Simulation summary

crystal, symmetry, case, experiment, method, remark, result
rhombohedral MoS2, -, -, "MoS2 (P63/mmc): electron mass = 0.85 m_e (approximate, electron-doped surface layer, density of order 1e13 cm-2, ARPES)", rev-vdW-DF2, -, mean electron mass 0.65 electron masses
ordered MgS0.25Se0.75, "Pm, No. 6", -, -, DFT-PBEsol, -, volume 25.2 Å³ per atom
B2 MgY, "Pm-3m, No. 221", -, volume = 27.20 Å³/atom (diffraction), PET-OMAD-S (machine-learned potential), -, volume 26.5 Å³ per atom
Sn3Ge4SeTe6, "Cm, No. 8", "-3% equibiaxial strain in (001), other strain components zero", -, DFT-r2SCAN, -, mean distance to the nearest neighbour 2.832 Å; shortest distance from Se to its first shell of neighbours 2.634 Å; longest distance from Se to its first shell of neighbours 3.189 Å
Sr3HfZr2O9, P4/mmm, -, -, SevenNet-l3i5 (machine-learned potential), -, energy of formation -3.25 eV per atom
ordered In0.5Ga0.5P, "P3m1, No. 156", ε_biax = -1.6% in the (0001) plane, -, MACE-MPA-0 (machine-learned potential), -, lowest optical phonon at the zone centre (negative if imaginary) 67.57 cm⁻¹
alpha-FeSO4, -, moments aligned ferromagnetically, "FeSO4 (CrVO4 type, Cmcm): ordered moment = 4.1 μB (for Fe)", PBE+U, -, largest spin moment on one atom 3.437 μB
Sn3P4, "P63/m, No. 176", -, -, DFT-PBE, -, energy of formation 0.24 eV per atom
Hf2ZrS6, "C2/m, No. 12", ε_biax = -1% in the (001) plane, -, HSE06@PBE, -, calculated smallest direct gap 1.887 eV
WMo2S4Se2, P3m1, +0.75% uniaxial strain along [1-100], -, rev-vdW-DF2, -, lattice constant a 3.232 Å; lattice constant c 18.76 Å; density 6.505 g/cm³; mean distance to the nearest neighbour 2.443 Å; shortest distance from W to its first shell of neighbours 2.418 Å; longest distance from W to its first shell of neighbours 2.542 Å
L12 MnPt3, -, -, volume = 14.83 Å³/atom (diffraction), SevenNet-0 (machine-learned potential), -, volume 15.2 Å³ per atom
KLiTa2O6, "R32, No. 155", -, -, HSE06@PBE, -, calculated smallest direct gap 4.380 eV
HfNF, "F-43m, No. 216", -, -, DFT (LDA), -, mean electron mass 1.04 electron masses
HfZrFeAl, F-43m, -, -, PET-OMat-S (machine-learned potential), -, volume 17.0 Å³ per atom
ordered CoGe0.25Si0.75, "R3, No. 146", ε_biax = +0.75% in the (0001) plane, -, SevenNet-0 (machine-learned potential), -, "energy relative to the unstrained cell 1.214 meV/atom; mean in-plane stress, positive in tension 2.294 GPa"
HfSnO4, "Cmmm, No. 65", ε_biax = +0.5% in the (001) plane, -, DFT-PBEsol, -, longest distance from Hf to its first shell of neighbours 2.102 Å; strain normal to the (001) plane -0.325 %
Al5PAs3Sb, "Cm, No. 8", -, -, LAK, -, hole mass (harmonic mean over directions) 0.373 m_e
orthorhombic NiGe, -, [001]–[010] shear strain: +3.38%, -, DFT (LDA), -, energy relative to the unstrained cell 4.296 meV/atom; shear stress 3.112 GPa
zinc-blende GaSb, -, -, "band gap = 0.81 eV (zinc blende, 0 K, temperature-dependent photoluminescence)", DFT (LDA), doubtful: the gap is so narrow that the bands may be crossed or inverted, calculated smallest direct gap 0.045 eV
Ca2TiCrO6, P4/mmm, -, -, WC, -, density of states at the Fermi level 0.309 states/eV per atom; spin polarisation near the Fermi level 98.64 %; largest spin moment on one atom 1.763 μB
FeNiB2, Pmn21, "+2.4% biaxial strain in the (001) plane, other dimensions held", -, DFT-PBE, doubtful, density of states within about 0.2 eV of the Fermi level 0.408 states/eV per atom
BaLiTeF, "P4/nmm, No. 129", ε_biax = -0.8% in the (110) plane, -, PBE0@PBE, -, calculated smallest direct gap 4.045 eV
MgIn2TiS6, "R3, No. 146", -, -, DFT-PBEsol, -, density 4.037 g/cm³; mean distance to the nearest neighbour 2.455 Å; lattice constant a 6.397 Å; lattice constant c 17.21 Å; mean distance from the In site to its 6 nearest neighbours 2.629 Å
Cu2PI, "R-3m, No. 166", -, -, PET-OMat-S (machine-learned potential), -, volume 18.3 Å³ per atom